Computed values

PBE0@PBE predicts that a free-standing 2D crystal of GaAlO3 (R3m, rhombohedral) (1 ML) has a calculated VBM–CBM gap of 4.00 eV. Experiment gives GaAlO3 (alloy, R-3c) a band gap of 6.45 eV (film, XPS energy-loss onset).